Compound  Symmetry  Case  measured  Method  Remark  Result
Al₅ZrSc₂  #139  -  -  mBEEF  -  density of states within about 0.2 eV of the Fermi level 0.485 states/eV per atom
AuSrSi  #187  lead-on-silicon substitution, 1/8 substitution  -  r2SCAN+SOC  -  substitution energy 0.27 eV
Y4Ir3Au  P4/mmm  -  -  OFR2  doubtful: it includes the strain energy of another functional's geometry  formation energy -0.86 eV per atom
InPt₂Y₂  #127  (100) face, 11.5-Å-thick slab  -  SCAN+rVV10  -  work function 3.33 eV
Zn₃Cu₂Ca  #191  yttrium-on-calcium substitution, 1/6 substitution  -  hybrid DFT (HSE06)  -  density of states within about 0.4 eV of the Fermi level 0.380 states/eV per atom
TiAl  Pmma  (010) surface, 13.5 Å film  bulk TiAl (P4/mmm): band gap = 0 eV (metallic, no gap)  mBEEF  -  calculated band gap 0.00 eV
sodium monophosphide  #19  (001) face, 10.0-Å-thick slab  -  DFT-LDA  -  calculated smallest direct gap 1.067 eV
barium zinc oxysulfide  #29  (100) face, 9.4-Å-thick slab  bulk BaZnOS (Cmcm): band gap = 3.9 eV (powder, diffuse reflectance)  DFT (r2SCAN)  -  calculated band gap 2.51 eV
Zn₂CuPdBa₄  #187  -  -  hybrid DFT (HSE06)  -  calculated band gap 0.00 eV
Fe₃RuY₂  #194  zirconium-on-yttrium substitution, dopant: Zr, 25%  -  DFT-LDA  -  density of states within about 0.4 eV of the Fermi level 1.136 states/eV per atom; spin polarisation near the Fermi level -16.83 %; net spin moment of the cell 7.894 μB; largest spin moment on one atom 1.442 μB
Zn₂AuTi  #216  -  -  PET-OMat-S (machine-learned potential)  -  shear modulus (Hill average) 27.35 GPa; Young's modulus (Hill average) 75.99 GPa; elastic constant C11 122.7 GPa; elastic constant C12 110.3 GPa; elastic constant C44 64.52 GPa; Poisson's ratio (Hill average) 0.389
AlGa₂B₅N₈  #6  -  -  B3PW91  -  calculated widest gap near the Fermi level 5.574 eV; calculated gap between filled and empty levels 5.574 eV
Sr3Pt4Ge2  C2/m  (001) surface, 8.5 Å film  -  r2SCAN+D3(BJ)  -  surface energy 1.03 J/m²
Zn₄Pd₂Ba₃  #12  magnesium-on-zinc substitution (next to 1 Pd and 2 Zn), 1/12 substitution  -  DFT (PBEsol)  -  substitution energy 0.35 eV
GaAlPSb  P3m1  -  -  sX-LDA  -  calculated gap between filled and empty levels 0.017 eV
Zn₂ZrMg  -  (110)-cut slab, ~12 Å thick, outermost Mg replaced by Ag  -  HSE12s  -  calculated band gap 0.00 eV